Calculated properties

crystal & space group & case & functional & remark & result & measured \\
\hline
CsRbSnCl$_{6}$ & F-43m & - & DFT (PBE) & without LO-TO splitting & highest zone-center phonon 282 cm-1 & - \\
Hf$_{2}$InC & P6$_{3}$/mmc & lattice parameters set to Nb$_{2}$InC values & DFT (PBE) & - & mean distance to the nearest neighbour 2.414 Å; mean distance from the Hf site to its 3 nearest neighbours 2.212 Å & - \\
Mo2NiB & I-4 & - & DFT (PBE) & - & lattice constant a 9.133 Å; lattice constant c 4.556 Å & - \\
HfMn$_{2}$ & P6$_{3}$/mmc & -2% (11-20) biaxial strain & revPBE & - & density of states within about 0.4 eV of the Fermi level 1.257 states/eV per atom & - \\
ordered In$_{0.6}$Ga$_{0.2}$Al$_{0.2}$As & Cm & - & SevenNet-l3i5 (machine-learned potential) & - & bulk modulus 54 GPa & - \\
α-Al$_{2}$O$_{3}$ & R-3c & external pressure of 10 GPa & SevenNet-0 (machine-learned potential) & - & volume 8.4 Å³/atom & Al2O3 (R-3c) at ambient pressure: volume = 8.47 Å³/atom (diffraction) \\
ordered Ba$_{0.5}$Sr$_{0.5}$TiO$_{3}$ & P4/mmm & -1.5% (110) biaxial strain & r2SCAN meta-GGA & - & volume 12.1 Å³/atom & - \\
CuO2 & Fd-3m & - & PBE+U & - & magnetic moment 0.34 μB/atom & - \\
GaInO$_{3}$ & C2/m & - & optB86b-vdW & doubtful: it includes the strain energy of another functional's geometry & formation energy -1.81 eV/atom & - \\
Bi$_{2}$Se$_{3}$ & - & two-dimensional structure & HSE06 hybrid DFT & - & calculated band gap 1.43 eV & - \\
ordered CdS$_{0.2}$Se$_{0.8}$ & R3m & +3% (001) biaxial strain & Stillinger-Weber (force field) & - & volume 28.3 Å³/atom & - \\
ordered Mg$_{0.25}$Hg$_{0.5}$Zn$_{0.25}$Se & C2 & - & DFT (PBEsol) & - & calculated band gap 0.26 eV & - \\
MoS$_{2}$ & - & two-dimensional structure, lattice parameters set to MoSe$_{2}$ values & HSE06 hybrid DFT & - & electron affinity 4.82 eV & - \\
GaAl2As3 & P3m1 & - & DFT (PBE) & - & lattice constant a 4.058 Å; lattice constant c 9.934 Å; density 4.085 g/cm³; mean distance to the nearest neighbour 2.482 Å & - \\
ordered Hf$_{0.5}$Zr$_{0.5}$Br$_{4}$ & P2 & - & DFT (PBE) & doubtful: it includes the strain energy of another functional's geometry & formation energy -1.53 eV/atom & - \\
cubic Ba$_{2}$BiTaO$_{6}$ & - & +3% strain applied along the [111] axis & r2SCAN meta-GGA & - & electron effective mass 0.68 m_e & - \\
TiSiO$_{4}$ & P2 & -1.2% strain applied along the [010] axis & DFT (PBEsol) & doubtful & hole mass (harmonic mean over directions) 1.986 m_e & - \\
BaPbZrNbO$_{6}$ & P4/nmm & - & DFT (PBEsol) & - & formation energy -2.72 eV/atom & - \\
Ga$_{3}$PAs$_{2}$ & P6$_{3}$mc & +1.6% equibiaxial strain in (10-10), other strain components zero & HSE06@PBE & - & calculated band gap 1.29 eV & - \\
ordered PbS$_{0.25}$Se$_{0.25}$Te$_{0.5}$ & C2/m & - & MACE-MPA-0 (machine-learned potential) & - & formation energy -0.49 eV/atom & - \\
YHf$_{2}$Zr & Pmm2 & +1.2% strain applied along the [001] axis & revPBE & - & volume 25.2 Å³/atom & - \\
KLi$_{2}$AuO$_{2}$ & I4mm & - & HSE03 & - & calculated band gap 3.96 eV & - \\
CrMoO$_{6}$ & P4mm & - & MACE-MPA-0 (machine-learned potential) & - & volume 16.4 Å³/atom & - \\
Zr$_{4}$PdPt$_{3}$Si$_{4}$ & Pm & - & DFT (PBE) & - & formation energy -1.14 eV/atom & - \\
ordered Ge$_{0.625}$Si$_{0.375}$ & P3m1 & - & vdW-DF-cx & doubtful: it includes the strain energy of another functional's geometry & formation energy 0.03 eV/atom & - \\
Hf$_{4}$AlN$_{3}$ & P6$_{3}$/mmc & - & DFT (PBEsol) & - & volume 13.3 Å³/atom & - \\
CaMn$_{2}$O$_{3}$ & Cmmm & lattice parameters set to SrMn$_{2}$O$_{3}$ values & DFT (PBE) & - & density of states within about 0.2 eV of the Fermi level 0.383 states/eV per atom; spin polarisation near the Fermi level -24.78 %; largest spin moment on one atom 3.516 μB & - \\
PbGeP$_{2}$ & P3m1 & -2.4% (0001) biaxial strain & PBE+D3(BJ) & - & energy relative to the unstrained cell 11.01 meV/atom; mean in-plane stress, positive in tension -2.671 GPa & - \\
AlB2-type HfB$_{2}$ & P6/mmm & external pressure of 12 GPa & DFT (PBEsol) & - & lattice constant a 3.088 Å; lattice constant c 3.398 Å; density 11.84 g/cm³; mean distance to the nearest neighbour 2.009 Å; shortest distance from Hf to its first shell of neighbours 2.463 Å; longest distance from Hf to its first shell of neighbours 2.463 Å & HfB2 (AlB2 type, P6/mmm) at ambient pressure: density = 11.2 g/cm³ (X-ray density); HfB2 (P6/mmm) at ambient pressure: a = 3.142, c = 3.476 Å \\
ordered Ga$_{0.5}$Al$_{0.5}$P$_{0.5}$As$_{0.5}$ & R3m & - & DFT-LDA & - & formation energy -0.46 eV/atom & - \\
ordered WVSe$_{0.5}$Te$_{3.5}$ & P3m1 & lattice parameters set to W$_{2}$Mo$_{2}$SeTe$_{7}$ values & r2SCAN meta-GGA & - & largest spin moment on one atom 1.175 μB & - \\
CuAu-I ordered In$_{0.5}$Ga$_{0.5}$As & - & under uniaxial strain of +3% in the [110] direction, other dimensions fixed & PET-OMat-S (machine-learned potential) & without LO-TO splitting & highest zone-center phonon 220 cm-1 & - \\